DFT results

DFT-r2SCAN predicts that CsCl-type FNa has a formation energy from the elements of -2.81 eV per atom. In experiments on FNa (Fm-3m), the formation enthalpy is -136 kcal/mol (from solid metal and gaseous halogen).
DFT-r2SCAN predicts that orthorhombic Ac2HfTe5 in Pnma has a V/N of 32.8 Å³ per atom.
DFT-HSE06 predicts that trigonal ordered In0.25Ga0.75Se in P3m1 has a computed bandgap of 1.53 eV.
DFT-r2SCAN gives YbNiGe in Pnma a V/N of 17.2 Å³ per atom.
DFT-r2SCAN predicts that tetragonal InNi2Th2 in P4/mbm has a net spin moment of 0.00 μB/atom.
RPBE gives a hexagonal AgLaPb(11-21) slab in P-62m a dissociative adsorption barrier of gas-phase NH3 (RPBE) of 0.34 eV, a RPBE activation energy for NH3* dissociation of 1.11 eV, a transition-state energy ETS for dissociative adsorption of NH3 with the RPBE functional of 0.34 eV, a RPBE molecular adsorption energy of NH3 of -0.77 eV and a final-state energy EFS for NH3 dissociation (adjacent fragments, RPBE) of -0.42 eV.
r2SCAN predicts that GaInAs2 strained by +2.5% and capped with Ga4PSb3, cation layer first (remark: positive if it keeps its carrier in the second material) has a valence band edge offset of -0.319 eV and a conduction band edge offset of 0.287 eV.
DFT-r2SCAN predicts that tetragonal Nd2RhSn6 in I4mm has a V/N of 25.7 Å³ per atom.
DFT-r2SCAN gives hexagonal BLaNi4 in P6/mmm a V/N of 12.9 Å³ per atom. In experiments on it, the volume is 13.90 Å³/atom (diffraction).
rev-vdW-DF2 predicts that monoclinic Cl12Li2PbZn3 in P21/c has a formation energy from the elements of -1.29 eV per atom.
r2SCAN+rVV10 gives the (10-11) surface of YHTe in P-6m2 (remark: may be polar) an E_surf of 0.93 J/m2.
r2SCAN+rVV10 gives cubic AcRh in Fm-3m a net spin moment of 0.00 μB/atom.
DFT-r2SCAN gives monoclinic BiF5Na2 in Cm a formation energy from the elements of -2.76 eV per atom.
DFT-r2SCAN predicts that rock-salt BaO in Fm-3m has a net spin moment of 0.00 μB/atom.
DFT-r2SCAN gives NiPdAs in P-62m a formation energy from the elements of -0.31 eV per atom.
DFT-r2SCAN gives tetragonal LuRh2Ta7 in P4/mmm a V/N of 17.6 Å³ per atom.